Simulation summary

formula, symmetry, case, method, remark, result, experimental value
NiCu2Sn2, #187, sheared by +1.2% between the [1-100] and [0001] axes, PBEsol, without LO-TO splitting, highest phonon wavenumber at q = 0 (without LO–TO splitting) 248 cm^-1, -
Li2InAsS4, #121, -, r²SCAN, -, formation enthalpy -0.73 eV atom⁻¹, -
η-AuSn4, #68, +0.8% isotropic strain within the (010) plane, HSE06, -, density of states within about 0.2 eV of the Fermi energy 0.394 states/eV per atom; strain energy 0.459 meV/atom; mean in-plane stress (negative in compression) 0.573 GPa, -
AlSiS, #166, -, PBEsol on HSE06 bands with spin–orbit coupling, -, "electron mobility (directional average, 300 K) 55.19 cm²/Vs; basal-plane electron mobility at 300 K 60.11 cm²/Vs; μe along c at 300 K 45.34 cm²/Vs; directionally averaged hole mobility at 300 K 84.95 cm²/Vs; in-plane (ab) hole mobility at 300 K 127.4 cm²/Vs; out-of-plane (c-axis) hole mobility at 300 K 0.000 cm²/Vs", -
RbKZn2F6, Fm-3m, -, HSE06, doubtful: it includes the strain energy of another functional's geometry, enthalpy of mixing ΔH_mix from the Pm-3m end members KZnF3 and RbZnF3 1.504 meV/atom, -
Na2LaScSeS3, #6, in the unit cell of Na2YScSeS3, PBEsol, -, lowest ω_opt(Γ) (< 0 if imaginary) 70.86 cm^-1; average electronic part of the relative permittivity 6.334; directionally averaged long-wavelength refractive index 2.517, -
silicon(IV) oxide, #40, -, SOGGA, -, volume per atom 15.4 Å³ per atom, SiO2 (P3221): volume = 12.55 Å³/atom (diffraction)
VTa2, #139, -, HISS, -, density of states within about 0.2 eV of the Fermi energy 1.100 states/eV per atom; ⟨vF⟩ 4.862 10⁵ m/s, -
Mg2AsP7, #1, +1% isotropic strain within the (001) plane, PET-MAD-S 1.6 (machine-learned potential), without LO-TO splitting, highest phonon wavenumber at q = 0 (without LO–TO splitting) 453 cm^-1, -
AgPd, #129, 4/4 superlattice, r²SCAN, -, density of states within about 0.4 eV of the Fermi energy 0.851 states/eV per atom, -
YScIn2N4, #10, "(001) biaxial strain, ε∥ = +2.4%, ε⊥ = 0", TM, -, strain energy 17.91 meV/atom; mean in-plane stress (negative in compression) 9.345 GPa, -
BaYZnAg3, #9, -, r²SCAN, doubtful: the cell and its end members may not have kept one structure, enthalpy of mixing ΔH_mix from the Immm end members BaYZn4 and BaYAg4 0.122 meV/atom, -
Ni5SnSb, #123, -, PET-OMat-S (machine-learned potential), -, formation enthalpy -0.13 eV atom⁻¹, -
TeP2O6F2, #147, +1% isotropic strain within the (0001) plane, r2SCAN+D3(BJ), -, calculated minimum direct band gap 4.167 eV, -
Co2GaGe, #225, +3% isotropic strain within the (001) plane, HSE06, -, calculated energy gap 0.00 eV, -
BaPbF4, P4/mmm, -, PBEsol, without LO-TO splitting, highest phonon wavenumber at q = 0 (without LO–TO splitting) 323 cm^-1, -